Simulation summary

HSE06 gives InAlBP3 in Pmn21 a volume of 18.6 Å³/atom.

MACE-MPA-0 (machine-learned potential) predicts that Fe4Ru8MgInGa2 in I4/mmm has a volume of 14.0 Å³/atom.

HSE06 predicts that YGaN2 in P3m1 has a volume of 14.7 Å³/atom.

PET-OMAD-S (machine-learned potential) predicts that Ta2CuPtPd12 in I4/mmm has a volume of 14.6 Å³/atom.

LDA gives ZrCoBi in F-43m a volume of 18.9 Å³/atom.

HSE06 gives GaAl2As2Sb in Imm2 a volume of 24.9 Å³/atom.

Measurements on K3Ag3As2 (R-3m) find a volume of 27.64 Å³/atom (diffraction). PET-OMat-S (machine-learned potential) gives K3Ag3As2 in R-3m a volume of 29.0 Å³/atom.

Experimentally, AlN (P63mc) has a volume of 10.43 Å³/atom (diffraction). AFQMC gives cubic AlN in F-43m a volume of 10.5 Å³/atom.

When Mg2Cu (Fddd) is measured, the volume is 18.22 Å³/atom (diffraction). EAM (force field) predicts that Mg2Cu in Fddd (remark: doubtful: it relaxed to a cell whose proportions differ from the given one's by over 8%) has a volume of 19.6 Å³/atom.

HSE06 predicts that HfZr3O8 in P422 has a volume of 11.0 Å³/atom.

r2SCAN+rVV10 gives Mn4GaAl5 in C2/m a volume of 15.0 Å³/atom.

r2SCAN gives ZnSnSiO5 in C2/c a volume of 12.4 Å³/atom.

vdW-DF2 predicts that Ca3PBr3 in Pm-3m has a volume of 30.5 Å³/atom.

r2SCAN predicts that LaCuAuGe2 in I-4m2 has a volume of 19.5 Å³/atom.

SevenNet-0 (machine-learned potential) gives Li2MgSnSe3S in Pc a volume of 25.5 Å³/atom.

r2SCAN+rVV10 gives Sr3Pt in P6322 a volume of 41.7 Å³/atom.

HSE12s gives RbCo2Se2 in I4/mmm (remark: doubtful) a volume of 23.6 Å³/atom.

PBEsol gives Mo2WAl3O12 in C2/m a volume of 10.0 Å³/atom.

Measurements on PbTiO3 (P4mm) find a volume of 12.62 Å³/atom (298 K, diffraction). PET-MAD-S 1.6+D3(BJ) (machine-learned potential) predicts that tetragonal perovskite PbTiO3 has a volume of 12.6 Å³/atom.

PBEsol gives Cu2SnS2Se in Cmc21 a volume of 20.6 Å³/atom.

PBEsol predicts that LiBa2RuO6 in Fm-3m (remark: doubtful) has a volume of 12.7 Å³/atom.

BEEF-vdW gives La2PoTe in P4/mmm a volume of 36.1 Å³/atom.

HSE06 gives Ga6NP4As in R3 a volume of 18.9 Å³/atom.

MACE-MPA-0 (machine-learned potential) gives TiPt5P in P4/mmm a volume of 15.4 Å³/atom.